DFT results

r2SCAN+rVV10 predicts that BaAlON (Cmce) has an average volume per atom of 15.8 Å3/atom.
r2SCAN+U+rVV10 predicts that MoFeO4Cl (P4/nmm) has a shear modulus of elasticity of 19 GPa and a Young's modulus E of 50 GPa.
r2SCAN+rVV10 gives sudburyite (palladium antimonide) (P6_3/mmc) a shear modulus of elasticity of 35 GPa and a Young's modulus E of 95 GPa.
G₀W₀@r2SCAN (with r2SCAN's spin-orbit coupling added) predicts that sodium bismuth sulfide (NaBiS2) (R-3m) has a calculated spin-orbit-corrected G0W0 minimum direct gap of 1.82 eV and a calculated G0W0+SOC direct–fundamental gap difference of 0.10 eV.
G0W0 with the Bethe-Salpeter equation (from r2SCAN) predicts that ScBiO4 (P-1) has a calculated optical band gap (G0W0-BSE) of 2.09 eV, a G0W0-BSE energy of the first direct exciton of 2.10 eV and a calculated exciton binding energy included in the optical gap of 0.20 eV.
r2SCAN+rVV10 predicts that the (311) face of Ba4Ge2Te3 (F-43m) (remark: perhaps lowered by a distortion) has an E_surf of 0.45 J/m^2.
DFT-HSE06 predicts that pyrochlore lutetium titanate (Fd-3m) has a calculated minimum vertical gap between the valence and conduction bands of 4.36 eV and a calculated band-gap energy (incl. SOC) of 4.32 eV.
DFT-r2SCAN gives ordered Ga0.25Al0.75N (Pmn2_1) an average volume per atom of 10.6 Å3/atom.
DFT-r2SCAN predicts that the (110) surface of YAcO3 (Pnma) has an E_surf of 1.34 J/m^2.
r2SCAN+rVV10 gives 1T-TiSe2 (P-3m1) an incompressibility of 37 GPa.
DFT-r2SCAN predicts that Ir3ErB (Pm-3m) has a formation energy from the elements of -0.76 eV per atom.
HSEsol gives PdHg2Ag2F18 (P-3) an average volume per atom of 15.4 Å3/atom.
DFT-r2SCAN predicts that LaIrS3 (Pnma) has a shear modulus of elasticity of 47 GPa and a Young's modulus E of 123 GPa.
DFT-HSE06 gives Cu2BiSbS4 (Cm) a calculated E_g of 1.35 eV.
DFT-r2SCAN gives Ag6Ca3As4S12 (R3) a magnetization M of 0.00 μB/atom.
DFT-r2SCAN gives Pd2IrCo3 (Amm2) a calculated density of 12.39 g cm⁻³, an energy relative to competing phases of 84 meV atom⁻¹, a cohesive energy E_c of 4.85 eV per atom and an electronic DOS g(E_F) of 0.47 per eV per atom.
As measured, Ni2La (phase not stated) has a formation enthalpy of -59.9 kJ/mol. DFT-r2SCAN gives C15 Ni2La a formation energy from the elements of -0.25 eV per atom.
DFT-r2SCAN predicts that Ca2SiS4 (P21/m) has a calculated density of 2.52 g cm⁻³, an energy relative to competing phases of 49 meV atom⁻¹ and a cohesive energy E_c of 4.67 eV per atom.
DFT-r2SCAN predicts that WTi3Ge4Sb4 (P4/nmm) has a magnetization M of 0.00 μB/atom.
DFT-PBEsol predicts that AgHg (Pmma) has an incompressibility of 95 GPa.
Measurements on SeO2 (P42/mbc) find a volume of 14.58 Å³/atom (139 K, diffraction). r2SCAN+rVV10 predicts that downeyite (selenium dioxide) has an average volume per atom of 14.5 Å3/atom.
DFT-r2SCAN gives Ta17Se4S3 (P4mm) a weighted surface energy γ̄ (Wulff shape) of 0.60 J/m^2, a surface area fraction of the dominant form on the equilibrium crystal shape of 75 %, a flatness of the equilibrium crystal shape of 6.27, an equilibrium crystal shape (ECS) elongation of 1, a degree of sphericity of the equilibrium crystal habit of 0.56 and a formation energy at a particle size of 5 nm of -0.297 eV per atom.
DFT-HSE06 gives HfGe2O6 (Pbcn) a calculated minimum vertical gap between the valence and conduction bands of 4.89 eV.
As measured, Ta (Im-3m) has a shear modulus of 68.65 GPa. As measured, Ta (P42/mnm) has a Young's modulus of 188 GPa (film, nanoindentation). DFT-r2SCAN predicts that β-tantalum (P4_2/mnm) has a shear modulus of elasticity of 66 GPa and a Young's modulus E of 178 GPa.
DFT-r2SCAN gives Ag3CaF6 (Cmmm) a formation energy from the elements of -2.08 eV per atom.
r2SCAN+U gives the (01-15) face of VAl3O6 (R3) an E_surf of 1.99 J/m^2.
DFT-r2SCAN predicts that a neutral V_N center in Hf3Sc2N6 (C2/m) has a change in net magnetic moment per vacancy of 0.00 μ_B.
DFT-r2SCAN predicts that IrMnB2 (Amm2) has a largest atomic magnetic moment of 3.06 μ_B, a saturation magnetization of 1.01 T, a modulus of the electron spin polarization P(E_F) of 25 % and an energy by which FM order is favored over the best competing order of 91 meV per magnetic atom.
r2SCAN, with faces that a learned potential relaxed and DFT didn't predicts that Zr4N5 (I4/m) has an energy of formation of a 5 nm nanocrystal based on surface slabs optimised with an ML potential instead of DFT of -1.614 eV per atom.
DFT-r2SCAN gives cubic yttrium hydride oxide (F-43m) a magnetization M of 0.00 μB/atom.
DFT-r2SCAN predicts that Pd7Al13 (Cm) has a calculated density of 5.65 g cm⁻³, an energy relative to competing phases of 12 meV atom⁻¹, a cohesive energy E_c of 4.47 eV per atom and an electronic DOS g(E_F) of 0.21 per eV per atom.
DFT-r2SCAN gives the (100) face of PtNiW (Ama2) (spin-restricted) an E_surf of 2.29 J/m^2.